{"compound": "mixed-valence perovskite CsAuBr3", "method": "DFT (PBE)", "atomic volume [A^3/atom]": 37}
{"compound": "cuprostibite (Cu2Sb)", "lab value": "volume = 16.28 Å³/atom (diffraction)", "method": "hybrid DFT (HSE06)", "atomic volume [A^3/atom]": 16}
{"compound": "Ba2YCu4O8 (Y124)", "lab value": "volume = 13.42 Å³/atom (11 K, diffraction)", "method": "r2SCAN, at 300 K with vibrations", "atomic volume [A^3/atom]": 14}
{"compound": "rutile MgF2", "lab value": "bulk modulus = 97.1 GPa (rutile, single crystal, 298 K, isothermal, high-pressure X-ray diffraction)", "method": "rev-vdW-DF2", "bulk modulus B [GPa]": 96}
{"compound": "RbOs2O6 (rubidium osmium oxide)", "space_group": "Fd-3m", "lab value": "a = 10.114 Å (β-pyrochlore)", "method": "vdW-DF3-opt2", "lattice parameter a [Å]": 10.145}
{"compound": "Tl2BiP2S7", "space_group": "C2/c", "method": "LAK", "formation energy per atom [eV atom⁻¹]": -0.5}
{"compound": "orthorhombic LaGaO3", "space_group": "Pnma", "lab value": "volume = 11.78 Å³/atom (diffraction)", "method": "vdW-DF2", "atomic volume [A^3/atom]": 13}
{"compound": "bromargyrite (AgBr)", "lab value": "AgBr (phase not stated): smallest direct gap = 4.44 eV (4.2 K, exciton peak plus binding energy, optical absorption)", "method": "rVV10", "calculated smallest direct band-gap energy Eg,dir [eV]": 2.21}
{"compound": "chalcopyrite CuInS2", "space_group": "I-42d", "lab value": "band gap = 1.56 eV (powder, optical transmission)", "method": "B3LYP", "calculated energy gap [eV]": 1.4}
{"compound": "intermetallic HfAu2", "space_group": "I4/mmm", "method": "DFT-LDA", "net magnetic moment μ [μ_B/atom]": 0.0}
{"compound": "ScCo2", "space_group": "Fd-3m", "method": "rev-vdW-DF2", "local spin moment on Sc [μB]": 0.20, "local spin moment on Co [μB]": 1.00}
{"compound": "zircon-type DyVO4", "lab value": "optical gap = 3.72 eV (roughly, at an unstated temperature, by diffuse reflectance, on a polycrystal)", "method": "r2SCAN0", "remark": "4f levels left out", "calculated smallest direct band-gap energy Eg,dir [eV]": 5.68}
{"compound": "CeIr2", "space_group": "Fd-3m", "method": "BLYP", "formation energy per atom [eV atom⁻¹]": -0.9}
{"compound": "ZnCr2O4 (zinc chromium oxide)", "space_group": "Fd-3m", "method": "B3LYP", "remark": "the highest polar mode's", "TO phonon frequency at Γ [1/cm]": 588}
{"compound": "bytízite (Cu3SbSe3)", "lab value": "volume = 20.70 Å³/atom (diffraction)", "method": "OFR2", "atomic volume [A^3/atom]": 20}
{"compound": "NbFeSb half-Heusler", "method": "MS2", "G_iso [GPa]": 90.7, "Young's modulus (isotropic average) [GPa]": 233, "isotropic Poisson ratio ν": 0.286, "elastic stiffness constant C11 [GPa]": 346, "elastic stiffness constant C12 [GPa]": 99.0, "elastic stiffness constant C13 [GPa]": 99.0}
{"compound": "RuO2 (ruthenium oxide)", "space_group": "Pa-3", "lab value": "RuO2 (P42/mnm): formation enthalpy = -72.8 kcal/mol (298 K)", "method": "MS2", "formation energy per atom [eV atom⁻¹]": -1.1}
{"compound": "CdSiP2 chalcopyrite", "method": "PBE0", "atomic volume [A^3/atom]": 21}
{"compound": "L21 Pd2ZrAl", "method": "hybrid DFT (HSE06)", "atomic volume [A^3/atom]": 17}
{"compound": "BaZnOS", "space_group": "Cmcm", "method": "vdW-DF2", "formation energy per atom [eV atom⁻¹]": -2.0}
{"compound": "Zr5Ge3", "space_group": "P63/mcm", "method": "DFT-LDA", "net magnetic moment μ [μ_B/atom]": 0.0}
{"compound": "Li3NiCoMnO6", "space_group": "C2", "method": "r2SCAN+D4", "remark": "with HSE06's ε∞", "highest zone-center phonon frequency with LO-TO splitting [1/cm]": 709}
{"compound": "α-MoO3", "lab value": "formation enthalpy = -745 kJ/mol (orthorhombic, 298 K)", "method": "r2SCAN+D3", "remark": "D3 may have made this false", "formation energy per atom [eV atom⁻¹]": -2.0}
{"compound": "LiBa4Ta3O12 (lithium barium tantalum oxide)", "space_group": "P6_3mc", "method": "PBE+D3", "electronic part of the relative permittivity (εel)": 4.68}
{"compound": "antifluorite Rb2O", "space_group": "Fm-3m", "lab value": "formation enthalpy = -330 kJ/mol, or -1.14 eV/atom (antifluorite, 298 K)", "method": "DFT (PBE)", "formation energy per atom [eV atom⁻¹]": -0.9}
{"compound": "SrBi2O6 (strontium bismuth oxide)", "space_group": "P-31m", "lab value": "a = 5.541, c = 5.34 Å (diffraction)", "method": "vdW-DF3-opt2", "lattice parameter a [Å]": 5.617, "cell length c [Å]": 5.315}
{"compound": "CsCl-type CsBr", "lab value": "highest zone-centre phonon = 76.39 cm⁻¹ (measured phonon dispersion)", "method": "PET-OMAD, harmonic, on a structure that the potential relaxed and DFT didn't", "remark": "without LO-TO splitting", "maximum zone-center phonon frequency (no LO-TO splitting) [1/cm]": 67}
{"compound": "Ca3Cr2Si3O12", "space_group": "Ia-3d", "method": "MS2", "local spin moment on Cr [μB]": 2.40}
{"compound": "malayaite (CaSnSiO5)", "method": "revPBE+D3", "calculated smallest direct band-gap energy Eg,dir [eV]": 3.53}
{"compound": "rutile GeO2", "lab value": "formation enthalpy = -580.1 kJ/mol (298.15 K)", "method": "revTPSS", "formation energy per atom [eV atom⁻¹]": -1.7}
{"compound": "NaIn(TeO3)2", "space_group": "Pbca", "system": "on the r2SCAN structure", "method": "G0W0 and the Bethe-Salpeter equation, for the lowest exciton, which may be dark or indirect", "calculated Eg,opt [eV]": 4.50}
{"compound": "MnGeP2", "space_group": "I-42d", "method": "PBE0", "local spin moment on Mn [μB]": 4.21}